When Mo3Co2Ni (space group P-6m2, hexagonal) is calculated with hybrid DFT (HSE06) (remark: doubtful), the volume is 14 Å³/atom.
We ran r²SCAN+rVV10 on V5Mn4Cu (space group P4/mmm, tetragonal) (at a pressure of 9 GPa) and found that its density of states within about 0.2 eV of the Fermi level is 0.498 states/eV per atom.
When Ga2F3 (space group C2/m, monoclinic) (at a pressure of 16 GPa) is calculated with PBEsol0, the computed smallest direct gap is 4.091 eV.
We ran DFT (r2SCAN) on Ti3Nb3Ge4 (space group Amm2, orthorhombic) (+2% biaxial strain parallel to (001)) and found that its volume is 17 Å³/atom.
When Mg8SeTe7 (space group Pmm2, orthorhombic) (under uniaxial strain of +4.5% in the [010] direction) is calculated with DFT (LDA), the electron effective mass is 0.15 m_e.
When Rh2CoBi (space group I4/mmm, tetragonal) (ferromagnetic alignment) is calculated with hybrid DFT (HSE06), the density of states within about 0.4 eV of the Fermi level is 0.259 states/eV per atom, the spin polarisation near the Fermi level is 3.78 % and the largest spin moment on one atom is 2.283 μB.
When TaCoNiAl5 (space group Pmm2) is calculated with DFT (PBEsol), the volume is 14 Å³/atom.
We ran HSE03 on L12 Cu3Ag (space group Pm-3m) and found that its density of states within about 0.2 eV of the Fermi level is 0.286 states/eV per atom.
In the lab, C14H9I (Pnma) shows a volume of 11.48 Å³/atom (293 K, diffraction). We ran HSE06+D3(BJ) on C14H9I (space group Pnma, orthorhombic) and found that its volume is 11 Å³/atom.
When MgSc2Se2Te2 (space group C2) (on the lattice of MgAl2Se2Te2) is calculated with hybrid DFT (HSE06), the computed band gap is 2.0 eV.
We ran hybrid DFT (HSE06) on Ta2Co2Ag (space group P4/mbm) and found that its computed band gap is 0.0 eV.
Measurements on C4H5N3O2 (P1) at ambient pressure find a volume of 9.69 Å³/atom (105 K, diffraction). We ran optPBE-vdW on C4H5N3O2 (space group P1, triclinic) (at a pressure of 1 GPa) and found that its volume is 9 Å³/atom.
We ran DFT (PBEsol) on Fe4Ni3Pt2 (space group Imm2, orthorhombic) and found that its computed band gap is 0.0 eV.
When TaPt6Sn (space group P4/mmm, tetragonal) is calculated with DFT (r2SCAN), the lattice constant a is 3.993 Å, the lattice constant c is 8.047 Å, the density is 19.03 g/cm³ and the mean distance to the nearest neighbour is 2.776 Å.
We ran optB88-vdW on SrMoAsO2 (space group P4/mmm, tetragonal) and found that its density of states within about 0.2 eV of the Fermi level is 0.366 states/eV per atom.
We ran PET-OMat-S (machine-learned potential) on CoNi4Ru2Si4 (space group P3m1, trigonal) and found that its formation energy is -0.3 eV/atom.
We ran DFT (r2SCAN) on NaSrCoH6 (space group F-43m) and found that its computed band gap is 2.5 eV.
We ran PET-OMat-S (machine-learned potential) on Ag2Ga2SSe3 (space group P1, triclinic) (P1 ordering, 58% unlike pairs) and found that its formation energy is -0.4 eV/atom.
When LaYNi4Si4 (space group Cmmm, orthorhombic) is calculated with PBEsol+DMFT, the largest lasting moment of a d shell in the paramagnet is 0.077 μB, the largest instantaneous moment of a d shell is 0.989 μB and the mass enhancement of the quasiparticles is 1.187.
Measurements on unstrained Sr3V2O8 (rhombohedral, R-3m) find an optical gap of 3.85 eV (fundamental absorption boundary, optical absorption). When Sr3V2O8 (space group C2) (+1.6% biaxial strain in the (001) plane, other dimensions held) is calculated with hybrid DFT (HSE06), the computed smallest direct gap is 5.400 eV.
When FrK2Au3Sb2 (space group R-3m, rhombohedral) is calculated with PET-MAD-S 1.6 (machine-learned potential) (remark: without LO-TO splitting), the highest zone-center phonon is 185 cm-1.
We ran DFT (r2SCAN) on Sr2AgGa (space group R3m, rhombohedral) and found that its formation energy is -0.3 eV/atom.
When WRu2Ni3Al4 (space group P4mm, tetragonal) (under uniaxial strain of +2% in the [110] direction) is calculated with PET-OMat-S (machine-learned potential), the volume is 13 Å³/atom.
We ran MS-B86bl on MnAl (manganese aluminum) (space group P4/mmm, tetragonal) (ferromagnetic alignment) and found that its volume is 13 Å³/atom.
We ran hybrid DFT (HSE06) on CsScSSe (space group R3m, rhombohedral) and found that its computed band gap is 2.3 eV.
We ran DFT (r2SCAN) on MoRh8 (space group I4/mmm, tetragonal) (-2% biaxial strain parallel to (001)) and found that its lattice constant a is 7.942 Å, its lattice constant c is 3.890 Å, its density is 12.44 g/cm³, its mean distance to the nearest neighbour is 2.614 Å, its shortest distance from Mo to its first shell of neighbours is 2.626 Å and its longest distance from Mo to its first shell of neighbours is 2.676 Å.
When Zr4N5 (space group I4/m, tetragonal) is calculated with SCAN (remark: doubtful: it includes the strain energy of another functional's geometry), the formation energy is -1.9 eV/atom.
We ran PET-OMat-S (machine-learned potential) on Si8C2SnGe5 (space group Fmm2) (+1.5% shear strain between [100] and [010]) and found that its energy relative to the unstrained cell is 0.606 meV/atom and its shear stress is 0.629 GPa.
When ZrNiAs (space group Cmcm, orthorhombic) is calculated with r²SCAN+D3(BJ), the density is 7.496 g/cm³, the mean distance to the nearest neighbour is 2.390 Å, the lattice constant a is 3.614 Å, the lattice constant b is 14.02 Å, the lattice constant c is 3.933 Å and the mean distance from the As site to its first shell of neighbours is 2.220 Å.
We ran hybrid DFT (HSE06) on Zr2Au2C (space group R-3m, rhombohedral) (remark: without LO-TO splitting) and found that its highest zone-center phonon is 580 cm-1.
We ran DFT (r2SCAN) on MgZnLa2In2 (space group Cmcm) and found that its formation energy is -0.4 eV/atom.
When SrPbZr3O8 (space group Cm) is calculated with DFT (r2SCAN) (remark: doubtful), the electron effective mass is 1.80 m_e.